Simulation summary

compound  symmetry  case  lab value  method  result
hexagonal Mn2Ge  P-62m, No. 189  -  -  PBEsol+DMFT  maximum long-time d-shell magnetic moment in the paramagnetic phase 2.993 μB; maximum short-time (τ = 0) d-shell moment 3.274 μB
Ni2InGa2  -  (10-10) film, about 11 Å thick (on the ordered crystal's own axes), with Pb for the outermost Ga  -  PBEsol  E_vac − EF 4.14 eV
trigonal Na2BaMgP2O8  P-3, No. 147  N_O (5-fold site), 1 in 24  -  N12-SX  computed largest Eg near the Fermi energy 4.039 eV; computed E_gap (HOMO-LUMO) 1.920 eV; net magnetic moment of the simulation cell (spin only) 1 μB; largest local magnetic moment (spin contribution) 0.573 μB
YCuSi3  P2/m  (110) surface, 8.4 Å film  -  r²SCAN  avg. NN distance rNN 2.409 Å; slab thickness d between the centres of the outermost atoms 7.252 Å; smallest interatomic separation 2.251 Å
La8SnSb3Te4  R-3m  neutral B interstitial, 32-atom cell  -  LDA  mean density of states in a window of roughly ±0.4 eV centred on EF 0.379 states/eV per atom
tetragonal KC  I41/acd, No. 142  Si_C, 1 in 16  -  r2SCAN+D4  substitution energy E_sub 1.70 eV
tetragonal Zr2NbPt9  P4/mmm, No. 123  Fe_Pt (site 2 of 4), 1 in 18  -  PBEsol  substitution energy E_sub 0.86 eV
hexagonal Sc2Ni3Si(10-10) surface  P63/mmc, No. 194  4.3 Å film  -  r²SCAN  computed energy gap 0.00 eV
rhombohedral Sr2P(11-20) surface  R-3m, No. 166  6.7 Å film  -  PBEsol  E_vac − EF 2.51 eV
Cs2PdS2  Cmc21  (010) surface, 12.5 Å film  -  r²SCAN  surface energy σ 0.46 J/m^2
orthorhombic Nb12TaMo3  Amm2, No. 38  -  -  PBEsol  mean density of states in a window of roughly ±0.4 eV centred on EF 1.138 states/eV per atom; energy of mixing ΔE_mix (reference states: Nb3Mo and Nb3Ta, both in space group I4/mmm) -0.749 meV per atom
rhombohedral BaRhCu2(11-20) surface  R-3m, No. 166  6.4 Å film  -  r2SCAN+SOC  E_vac − EF 3.19 eV
BaFeO3  Pm-3m  Co substituting for Fe, 12.5% Co  -  HSE06  net magnetic moment of the simulation cell (spin only) 27 μB; largest local magnetic moment (spin contribution) 3.767 μB
Hf5AlSn2  C2/c  neutral Sn vacancy, 32-atom cell  -  WC  mean density of states in a window of roughly ±0.4 eV centred on EF 0.908 states/eV per atom
rhombohedral Sb2Te3  R-3m, No. 166  Mn_Sb, 1 in 14  undoped Sb2Te3 (rhombohedral tetradymite-type, R-3m): band gap 0.26 eV (4.2 K, tunnelling spectroscopy)  HSE06  computed largest Eg near the Fermi energy 0.475 eV; largest local magnetic moment (spin contribution) 4.439 μB
tetragonal BeAg2I4(101) surface  I-42m, No. 121  11.2 Å film  -  HSE06  avg. NN distance rNN 2.517 Å; slab thickness d between the centres of the outermost atoms 9.710 Å; smallest interatomic separation 2.368 Å
tetragonal Pd2GeSi  P4mm, No. 99  -  -  PBEsol  bulk modulus K 158 GPa
trigonal BaY2S3(10-10) surface  P-3m1, No. 164  13.8 Å film  -  r²SCAN  E_vac − EF 3.55 eV
trigonal La9Al3O2  P-3m1, No. 164  N_O, 1 in 4  -  r²SCAN  mean density of states in a window of roughly ±0.4 eV centred on EF 0.842 states/eV per atom
tetragonal Ti4Rh5Al  P4/mmm, No. 123  -  -  PBEsol  computed energy gap 0.00 eV
Ir5Rh2Co7  P3m1  Pt substituting for Co (site 6 of 7), 4.76% Pt  -  SCAN+rVV10  mean density of states in a window of roughly ±0.4 eV centred on EF 0.964 states/eV per atom; spin polarisation in the vicinity of the Fermi level -21.23 %; net magnetic moment of the simulation cell (spin only) 45.9 μB; largest local magnetic moment (spin contribution) 2.136 μB
orthorhombic HfZrNi2Ge2  Pmn21, No. 31  -  -  HSE06  mean density of states in a window of roughly ±0.4 eV centred on EF 0.196 states/eV per atom
Sn2InSbTe5  P21  -  -  rVV10  formation enthalpy -0.21 eV atom⁻¹
tetragonal MnNiN2(110) surface  I-42d, No. 122  9.0 Å film  -  PBEsol  mean density of states in a window of roughly ±0.2 eV centred on EF 0.669 states/eV per atom